Compound	Symmetry	Case	Functional	Remark	Result	experiment
Cd2STe	P3m1	+1.5% biaxial strain in the (0001) plane, other dimensions held	DFT (PBEsol)	-	average distance from each atom to its closest neighbor 2.615 angstrom; smallest first-neighbour distance of cadmium 2.531 angstrom; longest Cd bond length in the first coordination shell 2.825 angstrom	-
magnesium zinc oxide (MgZn2O3)	P-3m1	under an applied pressure of 12 GPa	PET-MAD-S 1.6 (machine-learned potential)	-	average volume per atom 9.0 Å3/atom	-
rutile-type TaO2	-	-	DFT-LDA	-	mean density of states in a window of roughly ±0.2 eV centred on EF 0.386 states/eV per atom	-
ruthenium nickel silicide (Ru4NiSi10)	I4/m	-	DFT (PBEsol)	-	calculated band gap 0.00 eV	-
rubidium bismuth arsenide (Rb6BiAs)	P4/mmm	under an applied pressure of 6 GPa	DFT (PBE)	-	average electron effective mass 0.14 m_0	-
ordered NbAs0.5P0.5	Cm	uniaxial ε_[001] = +2%, ε⊥ = 0	DFT (PBEsol)	-	average distance from each atom to its closest neighbor 2.554 angstrom; smallest first-neighbour distance of arsenic 2.601 angstrom; longest As bond length in the first coordination shell 2.639 angstrom	-
rock-salt HfN	Fm-3m	-	DFT (PBEsol)	-	mean density of states in a window of roughly ±0.2 eV centred on EF 0.302 states/eV per atom	-
Sn2OF2	C2/m	under biaxial strain of -1.6% in the (100) plane	rev-vdW-DF2	-	longest O bond length in the first coordination shell 2.123 angstrom; ε⊥ (normal to the (100) plane) 1.325 %	-
Ruddlesden-Popper Sr2HfO4	-	under an applied pressure of 4 GPa	DFT (PBE)	-	static dielectric constant ε0 63.6	-
intermetallic Fe7Co	Im-3m	under biaxial strain of +1% in the (001) plane	r2SCAN meta-GGA	-	net magnetic moment μ 2.52 μB per atom	-
lutetium zirconium telluride (Lu3ZrTe4)	Pm-3m	-	r2SCAN meta-GGA	-	mass per unit volume 8.722 g/cc; average distance from each atom to its closest neighbor 2.993 angstrom; lattice parameter a 5.986 angstrom; mean distance between the tellurium site and the 6 closest atoms 2.993 angstrom	-
zirconium sulfide (ZrS2)	P21/c	under biaxial strain of +1.6% in the (010) plane	DFT (PBEsol)	-	average volume per atom 20.2 Å3/atom	-
molybdenum rhenium telluride (MoReTe4)	P-6m2	-	r2SCAN meta-GGA	-	mean density of states in a window of roughly ±0.2 eV centred on EF 0.321 states/eV per atom; spin polarisation near the Fermi level 77.48 %; largest local spin magnetic moment μ_spin 1.003 Bohr magnetons	-
Bi2S2Te	I41md	-	r²SCAN+D3(BJ)	-	average volume per atom 32.6 Å3/atom	-
LuTlPI	R3m	-	HSE06@PBE	-	calculated band gap 2.11 eV	-
InGaAl2P4	Pm	-	DFT (PBE)	-	mean distance between the phosphorus site and the 4 closest atoms 2.434 angstrom	-
zirconium oxide (ZrO2)	P42/nmc	uniaxial ε_[110] = +2%, ε⊥ = 0	DFT (PBEsol)	-	lowest zone-center optical phonon frequency (negative if imaginary) 83.92 cm^-1; mean electronic dielectric constant ε∞ 5.602; static refractive index n(0) averaged over directions 2.367	ZrO2 (tetragonal, P42/nmc): refractive index 2.05 (film, visible region, approximate); unstrained ZrO2 (tetragonal, P42/nmc): electronic permittivity 4.9 (average over directions)
TaNbN	P3m1	+1% uniaxial strain along [0001]	PET-OMAD-S (machine-learned potential)	-	average volume per atom 13.3 Å3/atom	-
rock-salt ZrN	Fm-3m	-	LDA (VWN)	-	N(EF) 0.345 states/eV per atom; mean Fermi velocity ⟨vF⟩ 10.04 10⁵ m/s	-
strontium indium manganese oxide (Sr2InMnO5)	Ima2	-	r2SCAN meta-GGA	-	net magnetic moment μ 0.00 μB per atom	-
intermetallic Ta2Co	I4/mcm	under biaxial strain of +1% in the (001) plane	DFT (PBE)	-	mean density of states in a window of roughly ±0.2 eV centred on EF 0.887 states/eV per atom; strain energy per atom 3.870 meV per atom; average in-plane stress (σxx + σyy)/2 (tensile > 0) 3.925 GPa	-
MnPSe3	R-3	-	rev-vdW-DF2	doubtful	mh* (harmonic average over directions) 1.061 m_0	-
ordered Hf0.25Zr0.75O2	Pmm2	under biaxial strain of +3% in the (010) plane	DFT (PBE)	-	lowest zone-center optical phonon frequency (negative if imaginary) -92.43 cm^-1	-
ordered Sc0.75Al0.25N	C2/m	[100], [010] shear strain component = +4.5%	DFT (PBE)	-	lowest zone-center optical phonon frequency (negative if imaginary) 174.1 cm^-1	-
CuSbTe2	R-3m	-	DFT (PBEsol)	-	mean density of states in a window of roughly ±0.2 eV centred on EF 0.342 states/eV per atom; mean Fermi velocity ⟨vF⟩ 8.685 10⁵ m/s	-
rock-salt GeS	Fm-3m	-	PW91	-	average volume per atom 20.1 Å3/atom	GeS (Pnma): volume 20.54 Å³/atom (diffraction)
defect chalcopyrite ZnIn2Se4	-	-	DFT (PBE)	-	mass per unit volume 5.102 g/cc; average distance from each atom to its closest neighbor 2.543 angstrom; lattice parameter a 5.812 angstrom; c lattice constant 11.77 angstrom; mean distance between the zinc site and the 4 closest atoms 2.505 angstrom	density 5.44 g/cm³ (defect chalcopyrite), a = 5.69, c = 11.4 Å (defect chalcopyrite, 298 K)
ZrSiC2	P3m1	-	SevenNet-0 (machine-learned potential)	-	average volume per atom 13.3 Å3/atom	-
Ga2BP3	Imm2	under biaxial strain of -1.5% in the (001) plane	HSE06@PBE	-	calculated minimum direct energy gap 1.885 eV	-
lead zirconium titanium oxide (Pb3ZrTi2O9)	Pmm2	under biaxial strain of +2% in the (010) plane	vdW-DF-C09	-	mh* (harmonic average over directions) 0.488 m_0; strain energy per atom 6.473 meV per atom; average in-plane stress (σxx + σyy)/2 (tensile > 0) 3.696 GPa	-
K2In2IClBr2	P4mm	-	DFT (PBE)	-	calculated minimum direct energy gap 2.465 eV	-
potassium lead tin bromide (K2PbSnBr6)	P4/mmm	under an applied pressure of 2 GPa	DFT (PBE)	-	mh* (harmonic average over directions) 0.062 m_0	-